Calculations on RhZn3 (space group I4/mmm) with r2SCAN yield an E_f of -0.4 eV per atom.
Calculations on CdMnBr4 (space group P2/m) with r2SCAN+U+rVV10 yield an E_f of -1.1 eV per atom.
With r2SCAN, we obtain for Zn3Ga3Al2 (space group P-1) an E_f of 0.1 eV per atom.
With r2SCAN, we obtain for Ca3AgIn12 (space group P4/mmm) an E_f of -0.3 eV per atom.
With r2SCAN, we obtain for MnAl4 (space group Cm) an E_f of -0.2 eV per atom. Experiment gives MnAl4 (P63/mmc) a formation enthalpy of -108.4 kJ/mol.
Calculations on Fr2RbPbF6 (space group Fm-3m) with r2SCAN yield an E_f of -2.7 eV per atom.
Calculations on Sr8CuZn2 (space group P-1) with r2SCAN yield an E_f of 0.0 eV per atom.
Calculations on UOs2 (space group P63/mmc) with r2SCAN yield an E_f of -0.2 eV per atom.